{"compound": "pyrite-type MgSe2", "method": "mTASK", "theoretical E_g (direct) [eV]": 2.720}
{"compound": "tetragonal Y2ZnAl", "space_group": "P4/mmm", "method": "r²SCAN", "volume [Å3/atom]": 23.0}
{"compound": "monoclinic Sn2Ge2Se2STe", "space_group": "Pm", "method": "LDA", "remark": "doubtful: it includes the strain energy of another functional's geometry", "enthalpy of mixing ΔH_mix from the Pm end members Sn2Ge2Se3Te and Sn2Ge2S3Te [meV per atom]": 0.105}
{"compound": "hexagonal RuB", "space_group": "P6_3/mmc", "method": "HSE06", "lowest Γ-point phonon frequency excluding acoustic modes (imaginary reported as negative) [1/cm]": 191.5}
{"compound": "CuAl2-type In2Cu", "space_group": "I4/mcm", "method": "r²SCAN", "lowest Γ-point phonon frequency excluding acoustic modes (imaginary reported as negative) [1/cm]": 68.69}
{"compound": "rhombohedral MoB3", "space_group": "R-3m", "system": "+2.4% equibiaxial strain in (0001), other strain components zero", "method": "HSE06", "lowest Γ-point phonon frequency excluding acoustic modes (imaginary reported as negative) [1/cm]": 246.8}
{"compound": "B2 MnPd", "system": "biaxially strained by +2.4% in the (001) plane", "method": "r²SCAN", "remark": "not the ground state; without LO-TO splitting", "highest phonon wavenumber at q = 0 (without LO–TO splitting) [1/cm]": 203}
{"compound": "Ti3NbZn2", "space_group": "P4/mmm", "method": "HSEsol", "volume [Å3/atom]": 15.8}
{"compound": "orthorhombic TiRu2RhAl2", "space_group": "Cmmm", "method": "r²SCAN", "volume [Å3/atom]": 13.6}
{"compound": "KAg2SbSe4", "space_group": "I-42m", "system": "-1% biaxial strain in the (100) plane", "method": "r2SCAN-L", "theoretical bandgap [eV]": 0.28}
{"compound": "Ni4BC", "space_group": "P4/mmm", "method": "OFR2", "electronic density of states near the Fermi level (within about 0.2 eV) [states/eV per atom]": 0.245}
{"compound": "tetragonal CsK3H4", "space_group": "I4/mmm", "system": "under 4.5 GPa", "method": "r2SCAN+D3(BJ)", "theoretical E_g (direct) [eV]": 2.540}
{"compound": "Ba2HfZrO6", "space_group": "Fm-3m", "system": "at 10 GPa", "method": "MS1", "volume [Å3/atom]": 14.0}
{"compound": "hexagonal TaPbSe2", "space_group": "P-6m2", "experiment": "volume 23.96 Å³/atom (diffraction)", "method": "PBEsol", "volume [Å3/atom]": 23.8}
{"compound": "AlCo3Pt2", "space_group": "P2/m", "method": "r²SCAN", "remark": "doubtful: the cell isn't fully relaxed", "ΔH_f [eV/atom]": -0.22}
{"compound": "rhombohedral Mg4ZnSe5", "space_group": "R3m", "system": "+3% strain applied along the [1-100] axis", "method": "SevenNet-l3i5 (machine-learned potential)", "strain energy E_s [meV per atom]": 3.885, "tension-positive uniaxial stress [GPa]": 1.620}
{"compound": "tetragonal Na2CsNbO4", "space_group": "I-42m", "system": "biaxially strained by -2% in the (001) plane", "method": "PET-OMAD-S (machine-learned potential)", "remark": "without LO-TO splitting", "highest phonon wavenumber at q = 0 (without LO–TO splitting) [1/cm]": 792}
{"compound": "orthorhombic Ba2Zn4AlGaGe2", "space_group": "Amm2", "method": "r2SCAN+rVV10", "electronic density of states near the Fermi level (within about 0.2 eV) [states/eV per atom]": 0.345}
{"compound": "InGa6P7", "space_group": "R3m", "system": "-1% biaxial strain in the (0001) plane", "method": "r2SCAN+rVV10", "strain energy E_s [meV per atom]": 2.591, "mean biaxial stress (tension positive) [GPa]": -2.027}
{"compound": "BaCa", "space_group": "P4/mmm", "method": "r²SCAN", "electronic density of states near the Fermi level (within about 0.2 eV) [states/eV per atom]": 1.696, "average Fermi velocity [10⁵ m/s]": 2.409, "direction-averaged ω_p [eV]": 2.393, "ħω_p,ab [eV]": 2.386, "c-axis Drude plasma frequency [eV]": 2.406, "bulk resistivity × MFP, directional mean [10⁻¹⁶ Ω m²]": 24.76}
{"compound": "monoclinic Sr4Se2BrCl3", "space_group": "Cm", "method": "r²SCAN", "ΔH_f [eV/atom]": -2.58}
{"compound": "tetragonal Hf3ZrRh2", "space_group": "P4mm", "method": "PBEsol", "theoretical bandgap [eV]": 0.00}
{"compound": "rhombohedral IrNiSi4", "space_group": "R-3m", "method": "PET-OMAD-S (machine-learned potential)", "isotropic shear modulus μ (Hill approximation) [GPa]": 43.14, "polycrystalline Young's modulus (Hill) [GPa]": 119.1, "single-crystal elastic constant C11 [GPa]": 218.9, "single-crystal elastic constant C12 [GPa]": 141.4, "single-crystal elastic constant C13 [GPa]": 130.8, "single-crystal elastic constant C33 [GPa]": 244.4}
{"compound": "L12 TiPd3", "space_group": "Pm-3m", "system": "biaxially strained by -1% in the (001) plane", "method": "r²SCAN", "lowest Γ-point phonon frequency excluding acoustic modes (imaginary reported as negative) [1/cm]": 133.8}